DFT results

Calculations on the (1 0 0) orthorhombic ClLaSe surface (space group Pnma) (15.0-Å-thick slab) with HSE06 hybrid DFT yield a computed Eg (direct) of 2.193 eV. Calculations on rhombohedral I2OTh (space group R3m) with TASK yield a computed Eg (direct) of 2.524 eV. Calculations on the (0 1 0) monoclinic NiS4Zr2 surface (space group Cm) (5.5-Å-thick slab) with HSE06 hybrid DFT yield a computed Eg (direct) of 0.898 eV. With HSE06 hybrid DFT, we obtain for the (1 0 0) tetragonal Br5Fr2NbSe surface (space group I4mm) (7.6-Å-thick slab) a computed Eg (direct) of 2.623 eV. With rVV10+U, we obtain for a nanosheet of ilmenite-type O3SnTi (space group R-3) (2 monolayers) a computed Eg (direct) of 2.196 eV. With r2SCAN meta-GGA, we obtain for monoclinic Ge2N4Si (space group P2_1/m) a computed Eg (direct) of 3.475 eV. Calculations on monoclinic Al5As3Sb2 (space group Cm) with HSEsol yield a computed Eg (direct) of 1.781 eV. Calculations on a (110) film of Al2PAs (about 8 Å thick, with N for the outermost As) with HISS+SOC yield a computed Eg (direct) of 2.322 eV. With HISS+SOC, we obtain for a film, in (010) orientation, of LaPTe (~8 Å thick, indexed on the ordered crystal's axes, outermost Te replaced by S) a computed Eg (direct) of 0.413 eV. Calculations on the (110) surface of Cd2ZnSe3 (space group Cmc21) (8.2 Å film) with PBEsol+D3 yield a computed Eg (direct) of 1.676 eV. In experiments on bulk Cd2ZnSe3 (alloy, P63mc), the band gap is 1.99 eV (295 K, photoluminescence). With DFT (PBEsol), we obtain for the (11-20) surface of Cd5S2Se3 (space group R3m) (6.3 Å film) a computed Eg (direct) of 1.573 eV. With HSE12s, we obtain for the (1 1 0) orthorhombic As2InK2Li surface (space group Cmce) (4.9-Å-thick slab) a computed Eg (direct) of 1.261 eV.